Computed values

Ba8 O24 Pd1 Te5 (R3m, no. 160) / r²SCAN / net spin moment: 0.0 Bohr magnetons per atom
Cu1 P2 U1 (I4/mmm, no. 139) / GGA-PBE / net spin moment: 0.5 Bohr magnetons per atom [lab value: net moment = 0.245 μB/atom (by magnetic measurements, on a single crystal)]
Ag1 Mg1 Sc1 (I4mm, no. 107) / r²SCAN / net spin moment: 0.0 Bohr magnetons per atom
Mn2 O6 Tc1 Ti1 (P-1, no. 2) / r2SCAN+U / net spin moment: 0.0 Bohr magnetons per atom